Computed values

Calculations on Co2RhRu [Cmmm] with PBE yield a calculated E_g of 0.00 eV. Calculations on wurtzite MgTe [P63mc] with HSE06@PBE yield a calculated E_g of 3.29 eV. Experiment gives MgTe (P63mc) a band gap of 3.49 eV (β, wurtzite, direct). Calculations on GeSi3O8 [C2] (at 16 GPa) with GW (G₀W₀@PBE) yield a calculated E_g of 7.69 eV. With HSE06, we obtain for rutile-type silica (at 6 GPa) a calculated E_g of 7.54 eV. In experiments on SiO2 (P42/mnm) at ambient pressure, the optical gap is 8.75 eV (single crystal, 290 K, optical absorption threshold).